A neutral Ti-on-Zn antisite defect in MgTiZn2 [P4/mmm] (32-atom supercell) was studied in r2SCAN, where its mean outward shift of the defect site's first shell of neighbours equals -0.015 Å and its largest shift of a host atom equals 0.095 Å.
Within PET-MAD-S 1.6 (machine-learned potential), CaMg2CdTe3Se [Immm] is found to have a shear modulus (Hill average) of 28.11 GPa, a Young's modulus (Hill average) of 70.53 GPa, a highest zone-centre vibration of the computed cell of 219.9 cm⁻¹, a Poisson's ratio (Hill average) of 0.255, a longitudinal speed of sound in a polycrystal of 4.104 km/s and a transverse speed of sound in a polycrystal of 2.355 km/s.
In the lab, LaVO4 (monoclinic monazite, P21/c) shows a band gap of 3.5 eV (powder). lanthanum vanadate (LaVO4) [P4/nbm] was studied in PBEsol, where its calculated band gap equals 2.50 eV.
Within LDA, a (11-20)-oriented surface of MgAu2AgAl2 [P-3m1] (t_film = 9.0 Å) (remark: doubtful) is found to have a density of states within about 0.2 eV of the Fermi level of 0.371 states/eV per atom.